r²SCAN+rVV10 gives Hf2O3Se [P2_1] a total magnetic moment per atom of 0.00 μB per atom. r²SCAN+rVV10 predicts that 2H-NbS2 has a max. atomic moment of 0.42 μ_B, a magnetisation μ0M of 0.00 T and an energy gain of the FM state over the most stable alternative spin configuration of -5 meV per magnetic atom. r²SCAN gives the Yb2HfO4(1 2 1) surface [Pbam] (remark: may be polar) a surface energy per unit area of 1.53 J m-2. In experiments on ZrSe2 (1T, P-3m1), the band gap is 1.1 eV. DD-r²SCANH with spin-orbit coupling predicts that ZrSe2 [R-3m] has a calculated energy gap of 0.94 eV. r²SCAN, for the best-conducting or the mean polarisation predicts that BaMg2Zn4 [I4/mmm] has a lowest plasmon energy ħω_p (highest-conductivity or averaged polarization) of 11.31 eV. r²SCAN predicts that ZnCo3Te4 [P-43m] has a max. atomic moment of 2.30 μ_B, a magnetisation μ0M of 0.00 T and an energy gain of the FM state over the most stable alternative spin configuration of -164 meV per magnetic atom. r²SCAN+U predicts that Hg2WO4 [C2/c] has a shear modulus of 20 GPa and a Young's modulus of 53 GPa. r²SCAN predicts that CuAu2Zn3 [P4/mmm] has a ΔHf of -0.18 eV/atom. r²SCAN predicts that the (001) surface of Pr2BC2 [C2/m] has a surface energy per unit area of 1.24 J m-2. In experiments on WO3 (γ, monoclinic I), the band gap is 2.6 eV (298 K). r²SCAN+U predicts that WO3 [P2_1/c] has a calculated energy gap of 2.33 eV. HSE06 with independent particles gives FeF4 [I4_1md] (wavelength: 193) an α_HSE06(193 nm) of 67.19 per μm, an ion-clamped IPA dielectric constant computed on HSE06 bands of 2.94 and an Abbe value based on the HSE06 electronic structure of 18.1. In experiments on MoSe2 (P63/mmc), the thermal conductivity is 35 W/(m K) (in the basal plane, 295 K, time-domain thermoreflectance). r²SCAN+D4 gives 2H-MoSe2 [P63/mmc] (temperature: 300) a largest principal value of the r2SCAN BTE lattice thermal conductivity tensor at 300 K of 52.54 W/(m·K), an isotropic average of the lattice thermal conductivity tensor at 300 K without isotopic disorder (phonon Boltzmann equation, r2SCAN meta-GGA) of 38.61 W/(m·K), a four-phonon (4ph) share of scattering among the phonons responsible for heat transport at 300 K from the Peierls–Boltzmann equation in r2SCAN of 3.0 %, a phonon mean free path at 50% cumulative lattice thermal conductivity at 300 K (BTE, r2SCAN) of 150.1 nm, a lattice contribution to the thermal conductivity along a at 300 K (Boltzmann transport, r2SCAN functional) of 52.54 W/(m·K) and a b-axis κl at T = 300 K obtained by solving the BTE with the r²SCAN functional of 52.54 W/(m·K). r²SCAN gives Ca3Rh5In [P-3m1] a ΔHf of -0.51 eV/atom. r²SCAN predicts that TiGe7O16 [Cmmm] has a lattice contribution to the thermal conductivity along a at 300 K (Boltzmann transport, r2SCAN functional) of 22.03 W/(m·K), a b-axis κl at T = 300 K obtained by solving the BTE with the r²SCAN functional of 20.17 W/(m·K), a lattice thermal conductivity κL in the c direction at 300 K from the phonon BTE with the r2SCAN functional of 43.92 W/(m·K), a phonon mean free path at 50% cumulative lattice thermal conductivity at 300 K (BTE, r2SCAN) of 57.3 nm, an isotropic average of the lattice thermal conductivity tensor at 300 K without isotopic disorder (phonon Boltzmann equation, r2SCAN meta-GGA) of 29.73 W/(m·K) and a four-phonon (4ph) share of scattering among the phonons responsible for heat transport at 300 K from the Peierls–Boltzmann equation in r2SCAN of 3.0 %. r²SCAN predicts that Hf2Co3Ni [R-3m] has a max. atomic moment of 1.48 μ_B, a magnetisation μ0M of 0.46 T, a modulus of the electron spin polarization P(EF) of 33 % and an energy gain of the FM state over the most stable alternative spin configuration of 27 meV per magnetic atom. HSE gives NiSnO3 [R-3] an IR intensity of the strongest mode (HSE06) of 824 km/mol per formula unit, a HSE06 total integrated infrared absorption intensity per unit volume of 56.84 km/mol per Å³, a HSE06 intensity of the strongest IR band as a share of the total IR intensity of 26 % and a highest Γ-point phonon frequency without LO–TO splitting (HSE06) of 649 cm^-1. r²SCAN predicts that Ni2Be2P [P3m1] has a r2SCAN electron-phonon resistivity at 300 K in the lowest-resistivity direction of 8.30 μΩ cm, a resistivity ratio of the least conductive to the most conductive direction at the r2SCAN level of 1.09, an electrical resistivity due to phonon scattering at 77 K, calculated with Ziman's formula and the r2SCAN functional of 0.67 μΩ cm, a phonon-limited temperature coefficient of resistivity α (300 K) of 0.427 % per K, a Drude relaxation time at 300 K (r2SCAN) of 20.5 fs and an intraband plasma energy at the r2SCAN level of 5.28 eV. Boltzmann equation in PET-MAD, on a structure that the potential relaxed and DFT didn't predicts that MgIn2GeN4 [I-42m] (temperature: 300, grain: 20) has a mean LTC at 300 K (phonon Boltzmann equation, machine-learned force field) of 58.26 W/(m·K), a lattice contribution to the thermal conductivity at 300 K, maximum over all directions (Boltzmann transport, machine-learnt potential) of 60.43 W/(m·K), a κL along the lowest-κ direction at 300 K (MLIP, BTE) of 53.91 W/(m·K), a max/min LTC anisotropy at 300 K (MLIP-BTE) of 1.12, an isotropic average of κl at 300 K in the absence of isotopic disorder (MLFF-based Boltzmann transport calculation) of 60.60 W/(m·K) and a MLIP-predicted mean relative line width of the phonon modes at 300 K from the Peierls-Boltzmann equation of 0.40 %. HSE gives Sr2Mg4InGa2AlN8 [P2/m] a calculated energy gap of 2.74 eV. r²SCAN+rVV10 gives the L12 ZrPt3(2 2 1) surface a surface energy per unit area of 2.53 J m-2. r²SCAN gives Zr4Pd2N [Fd-3m] a ΔHf of -1.01 eV/atom. r²SCAN predicts that Ga4Sb3P [I-42m] has a ΔHf of -0.28 eV/atom. r²SCANh predicts that NaNbO3 [R-3c] has an electronic part of the relative permittivity (εel) of 3.56, a lowest optical phonon frequency ω_opt(Γ) of 49 cm^-1 and a highest zone-centre phonon wavenumber with the longitudinal-optical (LO) correction of 828 cm^-1. HSE gives Ag6SiO4(SO4) [I41/amd] a calculated minimum direct band gap of 0.90 eV. Eliashberg theory (on r²SCAN's linear response, with PBEsol's spin-orbit correction) gives ZnPt3O4 [P-43n] (spin-orbit: if heavy) a r2SCAN superconducting transition temperature from isotropic Eliashberg theory including any spin-orbit correction of 0.0 K, an anisotropic Eliashberg Tc (r2SCAN, with any spin-orbit correction) of 0.0 K, an electron-phonon coupling parameter λel-ph of 0.16, a logarithmic average phonon frequency ω_log of 18.5 meV, a γ (r2SCAN, with SOC correction if any) of 5.62 mJ/(mol K²) and a r2SCAN λ⟨ω²⟩ with spin-orbit correction where applied of 198 meV². r²SCAN+rVV10, without spin-orbit coupling, over all directions predicts that GaAlSi2As2 [P63mc] has an electron band mass of 0.38 m_0. r²SCAN predicts that AcPtSb [P6_3/mmc] has a shear modulus of 33 GPa and a Young's modulus of 88 GPa. GGA-PBEsol predicts that the Sr2NbO4(1 0 2) surface [I4/mmm] has a surface energy per unit area of 0.94 J m-2. r²SCAN gives La4O3N [Pm-3m] an incompressibility of 134 GPa. r²SCAN predicts that In3O3N [R-3m] has a theoretical density of 7.03 g/cm3, an energy relative to competing phases of 42 meV/atom and an atomisation energy per atom of 4.24 eV/atom. r²SCAN+rVV10 predicts that Cs5SnP3 [P2_1/c] (temperature: 300) has a lattice thermal conductivity κL in the c direction at 300 K from the phonon BTE with the r2SCAN functional of 0.27 W/(m·K). Meep, on r²SCAN gives Mg5Ag2Sb4 [I-4] (gap: own, wavelength: 365, period: 100, width: 30, height: 150) a 365 nm extinction ratio as a wire-grid polarizer of 50.0 dB and a transmission of the wire grid at 365 nm of 59 %.